crystal, space group, lab value, theory, result
Bi1 Na3 Pu2 S6, "C2/m, monoclinic", -, r²SCAN, ΔHf -1.59 eV/atom
C6H11N9O10, "P21, monoclinic", -, r2SCAN+rVV10 shifted to the HSE06 gap, photon energy hν at the 1 per micron onset of direct absorption 3.60 eV; computed absorption threshold measured from the band-gap energy 0.05 eV; photon energy hν at the 10 per micron onset of direct absorption 3.60 eV; direct optical absorption coefficient α at λ = 589 nm 0.00 per μm; maximum theoretical PV efficiency for a 0.5-micrometer-thick absorber (direct absorption only) 0.9 %
Cs4 Se9 Sn3 Sr1, "R3, rhombohedral", -, r2SCAN+rVV10, "m*_DOS (electrons) 0.44 m_0; effective density of states for electrons at room temperature 7.4e+18 cm^-3; ΔE to next CB 0.57 eV; mh* 5.8 m_0; m*_DOS,h 9.4 m_0; effective valence band density of states (300 K) 7.3e+20 cm^-3"
Cu1 Mg1 Ru1 Sn1, "F-43m, cubic", -, r²SCAN, shear modulus μ 36.1 GPa; Young's modulus E 99.5 GPa; Poisson's ratio σ 0.38; mass density 8.19 g/cc; K 134 GPa; AU 8.8
Ag4 Ga1 Te5, "I4/m, tetragonal", -, r2SCAN+rVV10, normalized first moment of the occupied Te 5s projected density of states about EF -11.37 eV; n(Te 5p) per atom summed over filled states 4.4; normalized first moment of the occupied Te 5p projected density of states about EF -2.91 eV
C8H8Cl2CuN4O8, C2/c, -, r2SCAN+rVV10, mean Bader basin volume V_Bader of Cu 9.7 Å³; mean Bader basin volume V_Bader of C 9.4 Å³; mean Bader basin volume V_Bader of O 15.8 Å³; mean Bader basin volume V_Bader of N 12.5 Å³; mean Bader basin volume V_Bader of H 4.5 Å³; mean Bader basin volume V_Bader of Cl 5.4 Å³
Ba1 La2 O7 W1, "P21/c, monoclinic", -, r²SCAN, ΔE(VB1–VB2) 0.00 eV
Hf1 Te3, "P21/m, monoclinic", -, r2SCAN+rVV10, mean Bader basin volume V_Bader of Hf 14.8 Å³; mean Bader basin volume V_Bader of Te 33.9 Å³
Mg2 Nb1 Pd9, "P4/mmm, tetragonal", -, r²SCAN, Nb 4d PDOS at EF (states/eV/Nb atom) 0.65; Pd 4d PDOS at EF (states/eV/Pd atom) 0.61
HfZr2Al4C6, R-3m, -, r²SCAN, density of states at the Fermi energy including spin-orbit interaction 0.14 per eV per atom; binding energy per atom relative to free atoms (SOC included) 6.54 eV/atom
Ge3 S1 Te4 Y8, "R-3m, rhombohedral", -, r2SCAN+rVV10, DOS at the Fermi level 0.27 per eV per atom
Cu1 Ge2 P3, "Imm2, orthorhombic", "Cu1 Ge2 P3 (alloy, F-43m): Debye temperature = 429 K (from elastic constants, quoted from the elastic-constant study of Tu Hailing et al.)", r²SCAN, B/G 1.55; longitudinal wave speed cL 6.20 km s⁻¹; transverse sound velocity 3.65 km s⁻¹; average elastic wave velocity vm 4.05 km s⁻¹; TD 451 K; minimum lattice thermal conductivity κ_min 1.1 W m-1 K-1